- heazlewoodite (nickel subsulfide): r²SCAN volume 13.1 Å³ per atom [lab value: volume = 13.50 Å³/atom (diffraction)]
- Sc₃Li₃Te₂O₁₂ (space group R3, rhombohedral): r2SCAN+rVV10 volume 10.8 Å³ per atom
- GdCa₂NaTe₄ (space group I4/mmm, tetragonal): r2SCAN+rVV10 volume 31.5 Å³ per atom
- CaIn2Se4 (space group Fd-3m): r2SCAN+rVV10 volume 28.2 Å³ per atom
- K3(CO3)F (space group R-3c): PBE0 volume 16.5 Å³ per atom [lab value: volume = 16.27 Å³/atom (diffraction)]
- rubidium hexafluoroplatinate(IV) (Rb₂PtF₆) (space group P3̄m1, trigonal): r2SCAN+rVV10 volume 15.7 Å³ per atom
- In₂TlLa₃Li₃ (space group P6̄2m, hexagonal): r²SCAN volume 27.7 Å³ per atom
- AlMnSb₂O₆ (space group P1̄, triclinic): r2SCAN+rVV10 volume 14.3 Å³ per atom
- CaLi₄As₂ (space group P6₃/mmc, hexagonal): r²SCAN volume 18.1 Å³ per atom
- FeEuC₂ (space group Amm2, orthorhombic): r²SCAN volume 13.5 Å³ per atom
- LaSbSe (space group Pnma): vdW-DF3-opt2 volume 28.3 Å³ per atom
- WHfPbO₆ (space group Pc, monoclinic): HSE volume 13.4 Å³ per atom
- Rb3TaSe4 (space group I-43m): GGA-PBE volume 37.8 Å³ per atom
- PdCs₂Br₅ (space group I4/mmm, tetragonal): HSEsol volume 36.9 Å³ per atom
- CsCl-type europium sulfide: r²SCAN volume 23.0 Å³ per atom [lab value: EuS (Fm-3m): volume = 26.58 Å³/atom (diffraction)]
- FeYBaO₄ (space group Pnma, orthorhombic): r2SCAN+U volume 13.8 Å³ per atom [lab value: volume = 13.70 Å³/atom (295 K, diffraction)]